Simulation summary

Ba3 Cd2 Zn1 in P-3m1
functional: PET-OMAD-S (machine-learned potential)
isotropic aggregate VS: 1.551 km/s
Debye temperature from elastic constants: 157.4 K

rhombohedral Al4C3, at 10 GPa
functional: PET-OMAD-S (machine-learned potential)
remark: without LO-TO splitting
maximum zone-center phonon frequency (no LO-TO splitting): 901 1/cm
expt.: Al4C3 (R-3m): highest zone-centre phonon = 864 cm⁻¹ (the highest of six Raman-active modes, at room temperature, by Raman spectroscopy, on a powder)

Ga3 N1 P2 in I-4m2, +1.5% biaxial strain in the (001) plane
functional: DFT (PBEsol)
atomic volume: 17.0 Å³/atom

rock salt TaC, +1.6% biaxial strain in the (001) plane
functional: DFT-LDA
atomic volume: 11.1 Å³/atom
expt.: unstrained TaC (Fm-3m): volume = 11.04 Å³/atom (diffraction)

MgZnTe2 in P-4m2
functional: PET-OMAD-S (machine-learned potential)
atomic volume: 30.6 Å³/atom

calcite-type MgCO3
functional: DFT (PBEsol)
remark: without LO-TO splitting
maximum zone-center phonon frequency (no LO-TO splitting): 1448 1/cm
expt.: highest zone-centre phonon = 1446 cm⁻¹ (single crystal, Raman)

Al1 Ga2 N4 Sc1 in P-42m
functional: DFT-LDA
directionally averaged hole effective mass (harmonic mean): 1.587 m0

matlockite-type PbFBr
functional: DFT (PBEsol)
atomic volume: 21.6 Å³/atom
expt.: volume = 22.10 Å³/atom (diffraction)

Ge
functional: PET-OMAD-S (machine-learned potential)
remark: without LO-TO splitting
maximum zone-center phonon frequency (no LO-TO splitting): 284 1/cm
expt.: highest zone-centre phonon = 300.6 cm⁻¹ (diamond, Raman)

ordered Cd0.5Zn0.5S in P3m1
functional: HSE06 hybrid DFT
theoretical band-gap energy: 2.57 eV

B2 C1 La1 Rh2 in I4/mmm, on the lattice of LaNi2B2C
functional: DFT (PBE)
density of electronic states g(E) within roughly 0.2 eV on either side of the Fermi level: 0.324 states/eV per atom

ordered Ti0.25Zr0.75N in I4/mmm
functional: DFT (PBE)
atomic volume: 11.6 Å³/atom